formula & space group & system & method & result & measured \\
\hline
Ir$_4$Cu$_2$Ga$_9$ & P$\bar{4}$c2 & (102) face & r2SCAN meta-GGA & surface energy 1.3 J/m² & - \\
Sr$_2$Hf$_3$N$_5$ & P2$_1$/m & - & r2SCAN meta-GGA & surface energy of the lowest termination of the easiest face 0.89 J/m² & - \\
LiAgAl$_2$S$_4$ & I$\bar{4}$ & - & r2SCAN meta-GGA & shear modulus 23 GPa; Young's modulus 62 GPa & - \\
Ni$_2$TiSi$_2$O$_8$ & P2$_1$ & element: Li & derived from the filling of voids (a learned potential's choice of filling) & capacity on filling it with Li 75 mAh/g & - \\
TiVAl2 & I4/mmm & (112) surface & r2SCAN meta-GGA & surface energy 1.7 J/m² & - \\
(CO$_2$)(SO$_2$F$_2$) & Cmm2 & (010) face & r2SCAN+rVV10 & surface energy 0.1 J/m² & - \\
CsTaMoSe$_2$S$_2$ & Pmm2 & - & HSE06 hybrid DFT & calculated band gap 1.3 eV & - \\
Ta$_{16}$Ru$_7$ & I4/mmm & - & r2SCAN meta-GGA & density 15.66 g/cm³; energy above competing phases 38 meV/atom; cohesive energy 7.75 eV/atom; states at Fermi level 0.45 per eV per atom & - \\
BaFeO$_3$ & R3m & - & r2SCAN+U & net magnetic moment 0.0 μB per atom & BaFeO3 (cubic perovskite, Pm-3m): saturation moment per atom = 0.7 μB (powder, in a saturating field, magnetisation) \\
Zn$_7$Ge(SH)$_{16}$ & C2 & (31$\bar{1}$) face & r2SCAN meta-GGA & surface energy 0.2 J/m² & - \\
IrPt$_3$Si$_2$ & Pmmm & - & r2SCAN meta-GGA & calculated band gap 0.0 eV & - \\
Ti4GeSi7 & I212121 & - & r2SCAN meta-GGA & net magnetic moment 0.0 μB per atom & - \\
inverse perovskite Ba$_3$SiO & - & carriers: electrons & HSE06 hybrid DFT & electron mass in HSE06, in the lightest direction 0.23 mₑ; electron mass in HSE06, in the heaviest direction 0.86 mₑ; assured density-of-states mass of the electrons in HSE06 0.40 mₑ; complexity factor of the electrons in HSE06 1; assured complexity factor of the electrons in HSE06 1; least vertical distance from the electrons' band to the next, near its edge, in HSE06 0.13 eV & - \\
Ba$_3$In(BO$_3$)$_3$ & R$\bar{3}$ & - & HSE06 hybrid DFT & calculated least direct gap 5.61 eV; calculated band gap with spin-orbit coupling 5.44 eV; density 5.26 g/cm³; energy above competing phases -19 meV/atom & - \\
NaPtGa$_2$ & Cmcm & - & r2SCAN+rVV10 & net magnetic moment 0.0 μB per atom & - \\
Tm$_6$YP$_3$S$_6$ & P$\bar{3}$1m & - & r2SCAN meta-GGA & shear modulus 45 GPa; Young's modulus 111 GPa & - \\
NiPt & I4$_1$/amd & - & r2SCAN meta-GGA & largest atomic moment 0.91 μB; magnetisation 0.56 T; size of the spin polarisation at Fermi level 68 %; lead of parallel spins over the best other order 74 meV per magnetic atom & Ni0.5Pt0.5 (alloy, Fm-3m): ordered moment = 0.28 μB (for Ni, magnetic diffuse neutron scattering), saturation moment per atom = 0.22 μB (average moment per atom) \\
Rb$_4$SrGd$_2$ThO$_8$ & C2/m & - & r2SCAN+rVV10 & formation energy -2.9 eV per atom & - \\
BaCa$_4$Cu$_2$N$_4$ & P4/ncc & (310) face & r2SCAN meta-GGA & surface energy 0.8 J/m² & - \\
ZnNi$_2$In$_2$Rh$_2$SnO$_{12}$ & R3 & - & r2SCAN meta-GGA & volume 11 Å³ per atom & - \\
Ni2(Se2O7)(SeO4) & Amm2 & - & r2SCAN+U+rVV10 & largest atomic moment 1.71 μB; magnetisation 0.00 T; lead of parallel spins over the best other order -9 meV per magnetic atom & - \\
Hf$_{16}$Ni$_{31}$Al$_{16}$Pb & I$\bar{4}$m2 & - & r2SCAN meta-GGA & volume 14 Å³ per atom & - \\
CrPO$_4$ & C2/m & - & r2SCAN meta-GGA & formation energy -2.4 eV per atom & - \\
Nd$_3$AlBr$_3$ & Pm$\bar{3}$m & (100) face & RPBE & adsorption energy of H by RPBE -0.13 eV & - \\
Au$_2$In$_2$SeF$_6$ & Fd$\bar{3}$m & - & HSE06 hybrid DFT & calculated band gap 1.8 eV & - \\
ordered BaGe$_{1.5}$Si$_{0.5}$ & P$\bar{3}$m1 & - & r2SCAN+rVV10 & volume 27 Å³ per atom & - \\
YSi & I41/amd & - & r2SCAN+rVV10 & shear modulus 60 GPa; Young's modulus 147 GPa & - \\
YAl$_3$O$_6$ & C2/c & - & r2SCAN+U ΔSCF, scaled to measurement & estimated energy of Ce³⁺'s lowest 4f-5d absorption 3.35 eV & - \\
YZr$_5$N$_8$ & I$\bar{4}$ & neutral V$_\text{N}$, μ_N at the N-rich limit & r2SCAN meta-GGA & formation energy -1.0 eV & - \\
Ca$_2$AgSb & Fm$\bar{3}$m & - & HSE06 with spin-orbit coupling & excess of the least direct gap over the band gap by HSE06 with spin-orbit coupling 0.02 eV; narrowing of HSE06's band gap by spin-orbit coupling -0.07 eV & - \\
Sc5Se6S2 & P4332 & - & r2SCAN+rVV10 & volume 24 Å³ per atom & - \\
NaNi2Al2Ge2SbO12 & R3 & - & r2SCAN+U & bulk modulus 212 GPa & - \\